DFT results

According to r²SCAN, LaSbSiO6 [P6322] has a lattice thermal conductivity along the a axis at 300 K from the Boltzmann transport equation with r2SCAN of 11.71 W m-1 K-1, a b-axis κ_l at T = 300 K obtained by solving the BTE with the r²SCAN functional of 11.71 W m-1 K-1, a c-axis lattice thermal conductivity at 300 K from the Boltzmann transport equation with r2SCAN of 10.41 W m-1 K-1, a phonon mean free path at which the normalized cumulative κ_L reaches 0.5 (BTE with r2SCAN, T = 300 K) of 51.3 nm, an average lattice thermal conductivity κ_L at 300 K without isotope scattering (Boltzmann transport equation, r2SCAN) of 11.31 W m-1 K-1 and a r2SCAN BTE 4ph share of heat-carrying phonon scattering at T = 300 K of 2.6 %.
At the r2SCAN+rVV10 level, LiMg3HgAuAl2O8 [P2/m] shows a volume of 10.2 Å³ per atom.
At the Boltzmann transport with scattering in proportion to the density of states (r2SCAN's bands fitted to HSE06's, with spin-orbit coupling) level, P4Se3 [R3m] (temperature: 600, bands: hse06, doping: 21) shows a S (n-type, 10²¹ cm⁻³, 600 K, 1/τ ∝ DOS) of -9 uV/K and a thermopower at 600 K for hole doping of 10²¹ cm⁻³ in the DOS scattering model of 143 uV/K.
According to r²SCAN, PbLaSn2SiP3S12 [P1] has a magnetic moment per atom of 0.00 μB/atom.
At the r²SCAN level, Cu5Be2Si2BS10 [I-4] shows a ρ of 3.74 g/cm³, a decomposition energy (negative if stable) of 18 meV/atom and an energy of cohesion of 4.27 eV/atom.
According to r²SCAN, the (310) surface of Zr8Tc [C2/m] has a work function Φ of 3.94 eV.
According to HSE06, SnTa2O6 [R3m] has a calculated min. direct gap of 3.84 eV and a calculated band-gap energy (incl. SOC) of 3.74 eV.
According to r²SCAN, the (10-10) surface of Y2S3 [P63/m] has a valence band maximum below the vacuum level of 5.60 eV.
At the r²SCAN level, L12 Pt3Ga shows a formation enthalpy of -0.46 eV/atom. Experiment gives Pt3Ga (Pm-3m) a formation enthalpy of -165 kJ/mol (powder, direct synthesis calorimetry at 1373 K).
At the r²SCAN level, TiBeGe [P63/mmc] (spin-orbit: if heavy) shows a lowest principal value of ρ_e-ph at 300 K from r2SCAN with any correction for spin-orbit interaction of 16.58 uOhm cm, a resistivity along the most resistive direction divided by that along the least resistive (r²SCAN, any spin-orbit correction included) of 1.18, a Ziman resistivity ρ_e-ph at T = 77 K (r²SCAN plus SOC correction, if any) of 1.71 uOhm cm, a phonon-limited TCR at 300 K (r2SCAN, including any SOC correction) of 0.413 % per K, a τ_Drude (300 K, r2SCAN, SOC-corrected where applicable) of 33.1 fs and an unscreened plasma frequency (r2SCAN, spin-orbit corrected where applicable) of 2.83 eV.
According to r²SCAN, ZrTc2 [P63/mmc] has a formation enthalpy of -0.35 eV/atom.
At the r²SCAN level, Ti7B10N2 [R-3m] shows a magnetic moment per atom of 0.00 μB/atom.
According to r2SCAN+rVV10, Y2Ti2O5S2 [I4/mmm] has a formation enthalpy of -3.24 eV/atom.
According to r²SCAN, Mg6NbO8 [Cmme] (gap: G0W0, wavelength: 589, thickness: 500) has a calculated Kane energy parameter of the lowest vertical band-to-band transition of 0.00 eV.
According to r²SCAN, PdPtSe2 [P42/m] has a ρ of 9.57 g/cm³, a decomposition energy (negative if stable) of 9 meV/atom and an energy of cohesion of 4.09 eV/atom.
According to Boltzmann equation in PET-MAD, on a structure that the potential relaxed and DFT didn't, PtSiS [P213] (temperature: 300) has a κ_C/(κ_P + κ_C) at 300 K (phonon BTE, ML potential) of 0.22 %, a 4ph share of the total scattering rate of heat-carrying phonons at 300 K (phonon BTE with an ML potential) of 5.0 %, a MFP below which phonons contribute 50% of κ_lat at 300 K (ML potential, BTE) of 226.7 nm, a phonon thermal conductivity along a at 300 K from the BTE with MLIP force constants of 41.72 W m-1 K-1, a κ_L along b at 300 K (BTE, MLIP) of 41.72 W m-1 K-1 and a κ_ph ∥ c (300 K, BTE, ML potential) of 41.72 W m-1 K-1.
According to r²SCAN, the (10-3) surface of Mg2Zr2(TeO6)(BO3)2 [C2] has a valence band maximum below the vacuum level of 6.88 eV.
According to r²SCAN, Ca2Hg9Zn8 [R-3m] has a volume of 21.0 Å³ per atom.
At the r²SCAN level, Mg2AlTaN4 [Pc] shows a volume of 12.4 Å³ per atom.
According to r²SCAN, Cs4VSe4 [P-43n] has a ρ of 4.01 g/cm³, a decomposition energy (negative if stable) of -19 meV/atom and an energy of cohesion of 3.26 eV/atom.
According to r2SCAN+rVV10, BaNb2O4 [Pmmn] has a calculated Kane energy parameter of the lowest vertical band-to-band transition of 0.51 eV.
At the r²SCAN level, Pa2BeB10 [Cmmm] shows a ρ of 7.79 g/cm³, a decomposition energy (negative if stable) of 50 meV/atom, an energy of cohesion of 6.47 eV/atom and a total density of states (TDOS) at E_F of 0.36 per eV per atom.
At the DD-r2SCANH with spin-orbit coupling level, CsAl2I6F [Pa-3] shows a smallest vertical gap relative to the band gap E_g, both from DD-r2SCANH of 0.00 eV.
According to r2SCAN+rVV10, the (001) surface of Ag2HgSiTeS3 [Cm] has a surface formation energy of 0.42 J/m2.
According to r²SCAN, Zr6RuOs2 [I4/mmm] has a volume of 19.1 Å³ per atom.
At the r2SCAN+rVV10 level, MgZnAs2 [Pca21] shows a formation enthalpy of -0.37 eV/atom.
According to r2SCAN, for the best-conducting or the mean polarisation, LiCa2NiN2 [Pmmm] (wavelength: 5000, thickness: 10) (remark: above a zero of ε1 at 1.73 eV that is too damped to count) has a lowest plasmon excitation energy (polarization-averaged or polarized along the best-conducting direction) of 10.10 eV.
At the r²SCAN level, Ni2InGa [P-6m2] shows a ρ of 8.06 g/cm³, a decomposition energy (negative if stable) of 45 meV/atom, an energy of cohesion of 3.89 eV/atom and a total density of states (TDOS) at E_F of 0.36 per eV per atom.
At the LDA level, pyrite-type CuTe2 shows a compression modulus of 75 GPa.
At the r2SCAN+rVV10 level, MgAl10N2O19 [C2/m] shows a ρ of 3.35 g/cm³, a decomposition energy (negative if stable) of 133 meV/atom and an energy of cohesion of 5.97 eV/atom.
According to r2SCAN, quasi-harmonic to first order, PrBO3 [Pnma] has an α_V/3 at 300 K (r2SCAN) of 11.6 ppm/°C, a Grüneisen γ (300 K, r²SCAN) of 1.73, a r2SCAN thermal pressure coefficient at 300 K of 3.94 MPa/K, a r2SCAN lattice thermal expansion coefficient (1/a)(da/dT) at 300 K of 18.7 ppm/°C, a linear thermal expansion coefficient along the b axis at 300 K (r2SCAN) of 8.7 ppm/°C and a thermal expansion coefficient along the c axis at 300 K calculated with r2SCAN of 7.5 ppm/°C.
At the r2SCAN+rVV10 level, the (100) surface of Ga7AsN8 [Cm] shows a surface formation energy of 0.21 J/m2.